Calculated properties

In2Ga2SSe3 (P3m1) by PBE+D3 => calculated maximum gap around the Fermi energy 0.400 eV, calculated energy gap between occupied and unoccupied states 0.400 eV
GeBiSbTe4 (R3m), freestanding sheet, 2-layer by r2SCAN+rVV10 (remark: doubtful) => valence band maximum below the vacuum level 4.73 eV
Ti3VCN(100) (Imm2), d_slab = 6.1 Å by DFT (PBE) => specific surface energy 2.01 J/m2
In3Al2As2Sb3(100) (Imm2), d_slab = 6.7 Å by DFT (PBE) => valence band maximum below the vacuum level 4.64 eV
Ti4CN (C2/m) by DFT (PBE) => atomic volume 13.1 A^3/atom
Mg2In4SbAs (Cc) by PET-OMat-S (machine-learned potential) (remark: doubtful: the cell and its end members may not have kept one structure) => mixing enthalpy with respect to Cm MgIn2Sb and Cm MgIn2As -2.771 meV per atom
Sn(110) (Fm-3m), d_slab = 5.1 Å by BLYP => vacuum work function 3.88 eV [experimental value: Sn (I41/amd): work function = 4.28 eV (photoelectric)]
orthorhombic GeS, freestanding sheet, 1 layer thick by optB88-vdW => formation energy from the elements -0.34 eV/atom
IrCuAl2 (Cmme) by DFT (PBEsol) (remark: doubtful: it includes the strain energy of another functional's geometry) => formation energy from the elements -0.66 eV/atom
RuCuAl4(100) (P2_1/m), d_slab = 12.4 Å by DFT (PBEsol) => specific surface energy 1.60 J/m2
PdPtPb8 (C222) by SevenNet-0 (machine-learned potential) => formation energy from the elements -0.14 eV/atom
cubic BAs by DFT (PBE) => a-axis length 4.816 angstrom, density ρ 5.096 g cm⁻³, mean NN distance 2.086 angstrom, smallest interatomic separation 2.086 angstrom [experimental value: a = 4.78 Å (zincblende, 298 K), density = 5.22 g/cm³]
In2Ga2AlP5 (Cm) by DFT-LDA => calculated maximum gap around the Fermi energy 1.169 eV, calculated energy gap between occupied and unoccupied states 1.169 eV
BaSrMn2O6 (P-6m2) by PBE+U (remark: not the ground state) => largest on-site spin moment 3.001 μ_B
cubic LaAlO3 (Pm-3m) by SevenNet-0 (machine-learned potential) => atomic volume 11.1 A^3/atom [experimental value: volume = 11.11 Å³/atom (diffraction)]
CuAl2SiN4 (P-6m2), Li incorporated on the Cu sublattice, 1 out of 4 by DFT (PBEsol) => a-axis length 3.159 angstrom, unit-cell edge length c 9.050 angstrom, average distance from the dopant site to its 3 nearest neighbors 1.827 angstrom, change in cell volume per atom -1.146 %